DFT results

## In2 S1 Se2 [Cm]
r2SCAN+SOC results
theoretical energy band gap: 1.23 eV

## Ge1 Si2 [I4$_{1}$/amd]
PBEsol results
theoretical E$_{g}$ (direct): 0.362 eV

## nitrogen dioxide [P$\bar{1}$], at 8 GPa
SevenNet-l3i5+D3(BJ) (machine-learned potential) results
remark: without LO-TO splitting
ω$_{max}$(Γ): 1893 cm^-1
experiment: NO2 (Im-3) at ambient pressure: highest zone-centre phonon 1724 cm⁻¹ (Raman)

## I3 In2 Na1 [Immm]
LDA results
enthalpy of formation: -0.92 eV/atom

## body-centered cubic vanadium, +0.75% uniaxial strain along [111]
HSE06 results
average Fermi velocity: 5.205 10⁵ m/s

## Mg3 S5 Se2 Zn4 [R3m]
r2SCAN results
enthalpy of formation: -1.19 eV/atom

## Al3 Ga1 In1 Sb5 [R3m]
PBEsol results
bulk modulus: 51 GPa

## Hf1 S6 Sn1 Zr1 [Cm], +2% biaxial strain in the (001) plane, other dimensions held
CAM-B3LYP results
theoretical E$_{g}$ (direct): 4.842 eV

## Al3 Ir2 Rh1 [Cmmm]
r2SCAN+rVV10 results
mean atomic volume: 13.3 Å^3/atom

## TiCo4Pt [F-43m]
r2SCAN+rVV10 results
remark: doubtful
magnetic moment: 1.06 μB per atom

## Au1 Ga1 Y1 [P6$_{3}$/mmc]
r2SCAN results
D$_{calc}$: 9.478 g/cc
average nearest-neighbor distance ⟨d$_{NN}$⟩: 2.778 Å
unit cell dimension a: 4.492 Å
lattice parameter c: 7.130 Å
avg. NN distance at the Ga site (3 neighbors): 2.594 Å

## Al1 As1 Ga1 Sb1 [P3m1], -3.6% biaxial strain in the (0001) plane
HSE06 results
theoretical energy band gap: 0.73 eV

## Mo1 Nb1 S3 Se1 [P3m1], +1.5% uniaxial strain along [11-20], other dimensions held
r2SCAN+D3(BJ) results
theoretical energy band gap: 0.00 eV

## Ir1 Pt10 Rh1 [C2/m], +3% biaxial strain in the (001) plane
PBEsol results
mean atomic volume: 15.1 Å^3/atom

## tetrataenite (NiFe), +3.6% shear strain between [001] and [100]
LDA results
magnetic moment: 1.47 μB per atom
experiment: unstrained Fe0.5Ni0.5 (alloy, Fm-3m): saturation moment per atom 1.65 μB (magnetisation)

## bismuth oxysulfide [Fmmm]
LDA results
mean atomic volume: 17.0 Å^3/atom

## Sr2Fe2OS2H2 [I4/mmm]
r2SCAN+rVV10 results
density of states N(E) averaged over approximately E$_{F}$ ± 0.2 eV: 0.250 states/eV per atom
near-E$_{F}$ spin polarization: -99.35 %
maximum local spin moment: 3.423 μB

## AsOBr [P4/nmm]
r2SCAN+D3(BJ) results
D$_{calc}$: 5.404 g/cc
average nearest-neighbor distance ⟨d$_{NN}$⟩: 2.389 Å
unit cell dimension a: 3.567 Å
lattice parameter c: 8.249 Å
avg. NN distance at the As site (4 neighbors): 2.101 Å

## Zr2Ta3Ir [R-3m]
MS-PBEl results
density of states N(E) averaged over approximately E$_{F}$ ± 0.2 eV: 0.453 states/eV per atom

## As1 Ga1 In3 Sb3 [Pmm2]
HSE06 results
enthalpy of formation: -0.24 eV/atom

## RhIrAl2 [Fm-3m]
r2SCAN+rVV10 results
mean atomic volume: 13.3 Å^3/atom

## Ag1 Ba2 O6 P1 [I4/m]
HSE06 results
enthalpy of formation: -1.76 eV/atom

## As1 Ga6 N2 P3 [P3m1]
PBEsol+D3(BJ) results
mean atomic volume: 17.5 Å^3/atom

## Ge1 Ru6 Si2 [P$\bar{6}$]
r2SCAN results
mean atomic volume: 13.7 Å^3/atom

## hexagonal delafossite ScCuO$_{2}$, -3% uniaxial strain along [1-100], other dimensions held
r2SCAN+D3(BJ)-ATM results
remark: without LO-TO splitting
ω$_{max}$(Γ): 773 cm^-1

## YNi4Si [Cmmm]
HSE06 results
theoretical energy band gap: 0.00 eV

## SrMgAl2Ge2 [P-3m1]
PBEsol results
theoretical energy band gap: 0.00 eV

## trigonal barium disilicide, at 2 GPa
OFR2 results
theoretical energy band gap: 0.00 eV
experiment: BaSi2 (orthorhombic BaSi2 type, Pnma) at ambient pressure: band gap 1.3 eV (300 K, indirect)

## Al1 Ca1 Mg1 Si2 [I$\bar{4}$m2]
PBEsol results
elastic modulus C$_{33}$: 105.6 GPa
elastic modulus C$_{44}$: 14.77 GPa
directionally averaged bare plasma frequency: 5.103 eV
basal-plane Drude plasma energy ħω_p: 4.072 eV
Drude plasma frequency for light polarized along c: 6.706 eV
ρ × λ (directional average): 14.22 10⁻¹⁶ Ω m²

## Co1 Cu2 La1 [R3m]
BLYP results
enthalpy of formation: -0.17 eV/atom

## Cu1 Ga5 Sc3 [P$\bar{6}$2m]
r2SCAN results
300 K lattice-scattering resistivity in the basal plane: 41.45 μΩ-cm
c-axis resistivity due to electron-phonon scattering at 300 K: 47.25 μΩ-cm
dimensionless electron–phonon coupling λ$_{el}$-ph: 0.490
300 K electron mean free path: 4.672 nm

## Mg4Te3Se [Pm-3m]
HSE06 results
theoretical energy band gap: 1.04 eV